DFT results

monoclinic VWSi₄ in C2/m, #12 / PET-OMAD-S (machine-learned potential) / V/N 13.0 Å³/atom
ScLaBiFeO6 in R3 / PBE (remark: not the ground state; doubtful: it includes the strain energy of another functional's geometry) / ΔE_mix vs. R3 ScBi₂FeO₆ and R3 ScLa₂FeO₆ -19.55 meV atom⁻¹
trigonal ScInO₃ in P3̄m1, #164 / MACE-MPA-0 (machine-learned potential) / heat of formation -2.56 eV per atom
trigonal MgSiN₂ in P3m1, #156, C_{N} center (3-fold site), substituted fraction x = 1/18 / AM05 (remark: doubtful: the moment doesn't fit the electron count, so bands are partly filled on this k-mesh) / calculated maximum gap around the Fermi energy 1.914 eV / calculated energy of the lowest unoccupied state relative to the highest occupied state 0.000 eV [measured: undoped MgSiN2 (wurtzite-type superstructure, orthorhombic, Pna21): band gap = 5.6 eV (powder, X-ray absorption and emission spectroscopy)]